- Cd5ZnS5Se [P3m1, trigonal]: DFT (PBE) volume 26 A^3/atom
- TiTaCN [R3m, rhombohedral], at p = 6 GPa: DFT (LDA) density of states N(E) averaged over approximately E_F ± 0.2 eV 0.314 states/eV per atom, average Fermi velocity 7.088 10⁵ m/s
- MgZn3O4 [Amm2], -1% uniaxial strain along [100]: DFT (PBEsol) volume 12 A^3/atom
- Cu3Al5 [Pmm2, orthorhombic], ε_[001] = -0.75%, uniaxial: PET-OMat-S (machine-learned potential) strain-induced change in total energy 0.208 meV per atom, σ_uniaxial (tensile > 0) -0.680 GPa
- GeSi2O6 [C222, orthorhombic], under biaxial strain of +2% in the (100) plane, other dimensions fixed: DFT (PBEsol) ⟨d_NN⟩ 1.644 Å, shortest O nearest-neighbour distance 1.628 Å, maximum first-shell bond length around oxygen 1.746 Å
- KScSn2O6 [P4/mmm]: DFT (r2SCAN) CBM effective mass 0.29 m_e
- TaWMoS6 [P3m1, trigonal], under biaxial strain of +1.5% in the (0001) plane: r²SCAN+D3(BJ) density of states N(E) averaged over approximately E_F ± 0.2 eV 0.261 states/eV per atom, strain-induced change in total energy 7.464 meV per atom, average in-plane normal stress (+ tensile, − compressive) 4.216 GPa
- B1 sodium hydride: HSE06@PBE calculated bandgap energy 4.9 eV
- RePdAgIn [F-43m, cubic]: DFT (r2SCAN) volume 17 A^3/atom
- 2H-WSSe [P63mc, hexagonal], under biaxial strain of +2% in the (0001) plane, other dimensions fixed: rev-vdW-DF2 (remark: without LO-TO splitting) highest phonon wavenumber at q = 0 (without LO–TO splitting) 400 cm^-1; vs experimental value: WSSe (Janus 2H-type monolayer, P3m1): highest zone-centre phonon = 423 cm⁻¹ (monolayer, 10 K, Raman)
- ordered Sc0.8Ga0.2N [R-3m, rhombohedral]: DFT (PBEsol) (remark: doubtful: the gap is so narrow that the bands may be inverted) CBM effective mass 0.29 m_e
- V2SiN2S2 [P-6m2, hexagonal], under biaxial strain of -2.4% in the (0001) plane: MACE-MPA-0 (machine-learned potential) strain-induced change in total energy 17.07 meV per atom, average in-plane normal stress (+ tensile, − compressive) -10.25 GPa
- ordered ZrSSe0.5Te0.5, isolated sheet: r²SCAN+SOC electron affinity (EA) 5.0 eV
- SmCo9Si4 [I4/mcm]: DFT (PBE) enthalpy of formation -0.5 eV per atom
- ordered In0.5Ga0.5AlO3 [Cm, monoclinic], under biaxial strain of +1.5% in the (010) plane: PBE0@PBE calculated bandgap energy 5.1 eV
- CuBiPCl [Pmn21, orthorhombic]: DFT (PBEsol) crystallographic density D_x 6.376 g/cm3, ⟨d_NN⟩ 2.356 Å, lattice parameter a 3.961 Å, unit cell dimension b 9.688 Å, c-axis lattice parameter 4.600 Å, mean bond length between the Cu site and its 4 nearest neighbours 2.318 Å
- Sc2InAlN4 [P3m1]: DFT (PBEsol) volume 14 A^3/atom
- CdHgPBr [Pmm2], at 6 GPa: DFT (PBEsol) volume 25 A^3/atom
- ScInGaN3 [Imm2], +1.2% biaxial strain in the (001) plane: DFT (PBEsol) frequency of the lowest Γ-point optical mode (negative values denote imaginary frequencies) 117.5 cm^-1, average ε_∞ 7.002, long-wavelength refractive index n_∞ averaged over polarisation directions 2.646
- LiCa2ReO6 [Fm-3m]: MACE-MPA-0 (machine-learned potential) v_L (polycrystal) 5.519 km/s, shear sound speed (polycrystalline) 2.867 km/s, Debye temperature derived from elastic moduli 421.4 K
- Ho2Ni3Ge2 [Pmma]: DFT (PBE) lattice parameter a 9.029 Å, unit cell dimension b 3.985 Å, c-axis lattice parameter 6.661 Å
- SrSnO2 [Cmc21, orthorhombic]: DFT (LDA) volume 16 A^3/atom
- HSnPSe3, isolated sheet: HSEsol calculated direct gap E_g,dir 2.232 eV
- NiAs-type AlP [P63/mmc]: PET-OMAD-S (machine-learned potential) bulk modulus 110 GPa; vs experimental value: AlP (F-43m): bulk modulus = 95 GPa